First-principles data

NiMn3O8 (R-3m) was studied in r2SCAN+U, where its E_f equals -1.5 eV per atom.
KFeO2 (I-42d) was studied in r2SCAN+U, where its E_f equals -1.8 eV per atom. Measurements on KFeO2 (Pbca) find a formation enthalpy of -691 kJ/mol (298 K, thermochemical tables).
Within r2SCAN+rVV10, Pt3Rb2Se4 (R-3m) is found to have an E_f of -0.7 eV per atom.
Within GGA-PBE, B2 OsSi is found to have an E_f of -0.3 eV per atom. Measurements on OsSi (P213) find a formation enthalpy of -65.2 kJ/mol (298 K).
Within PBE0, FTl (Pbcm) is found to have an E_f of -1.8 eV per atom. Experimentally, it has a formation enthalpy of -324.6 kJ/mol (298 K).
Within r²SCAN, Gd2Ge2Mg (P4/mbm) is found to have an E_f of -0.8 eV per atom.
Within r²SCAN, CoH5Sr2 (P4/nmm) is found to have an E_f of -0.5 eV per atom.
Be2Fe9Ga2Nb5 (P-6m2) was studied in r²SCAN, where its E_f equals -0.1 eV per atom.
Within r2SCAN+rVV10, ClF3Nb (C2/m) is found to have an E_f of -2.9 eV per atom.
F6KMn2 (Fd-3m) was studied in GGA-PBE, where its E_f equals -2.5 eV per atom.
Within HSEsol, CuK2Sb (Cmcm) is found to have an E_f of -0.4 eV per atom.
CuGeSr (P63/mmc) was studied in r²SCAN, where its E_f equals -0.5 eV per atom.